Formula	Symmetry	System	Functional	Remark	Result	measured
orthorhombic HfSi	Cmmm	-	PBEsol	-	average volume per atom 17.1 Å^3/atom	HfSi (Pnma): volume = 16.97 Å³/atom (diffraction)
CrTiNbN3	P3m1	+1% biaxial strain in the (11-20) plane	PET-OMat-S (machine-learned potential)	-	average volume per atom 9.9 Å^3/atom	-
tetragonal NaZnCoF$_6$	P4$_2$nm	-	PBE+U	-	total magnetic moment per atom 0.44 Bohr magnetons per atom	-
Pd	-	-	PBEsol	-	average volume per atom 14.6 Å^3/atom	volume = 14.71 Å³/atom (diffraction)
trigonal ordered Cd$_{0.875}$Hg$_{0.125}$Se	P3m1	-	LDA	doubtful: the gap is so narrow that the bands may be crossed or inverted	computed smallest direct gap 0.032 eV	-
hexagonal GaP	P6$_3$mc	pressure: 10 GPa	PBE	-	low-frequency dielectric constant 11.4	GaP (zincblende, F-43m) at ambient pressure: static permittivity = 11.1 (298 K)
In3As2Sb	P3m1	-0.75% uniaxial strain along [11-20]	PBEsol	-	average lateral strain 0.248 %	-
tetragonal SrMgS$_2$	P4/mmm	-	PBEsol	-	bulk modulus K 61 GPa	-
hexagonal ZrVN$_2$	P$\bar{6}$m2	-	MACE-MPA-0 (machine-learned potential)	-	shear modulus (VRH average) 116.5 GPa; E$_{Hill}$ 296.0 GPa; elastic stiffness coefficient c$_{11}$ 376.2 GPa; elastic stiffness coefficient c$_{12}$ 118.1 GPa; elastic stiffness coefficient c$_{13}$ 126.3 GPa; elastic stiffness coefficient c$_{33}$ 447.5 GPa	-
orthorhombic Mo$_7$CrN$_8$	Pmm2	(001) in-plane biaxial strain of -1.2%	PBEsol	-	unit-cell parameter a 2.777 angstrom; b lattice parameter 11.07 angstrom; c 4.910 angstrom; density ρ 9.190 g/cm^3; mean nearest-neighbour distance 2.102 angstrom; shortest Mo–neighbor distance in the first coordination shell 2.089 angstrom	-
tetragonal MgTiOs$_2$C$_4$	P4mm	-	rSCAN	-	computed energy band gap 0.00 eV	-
tetragonal GdPtBi	P4$_2$/mmc	-	SevenNet-0 (machine-learned potential)	-	E$_{form}$ -0.83 eV/atom	-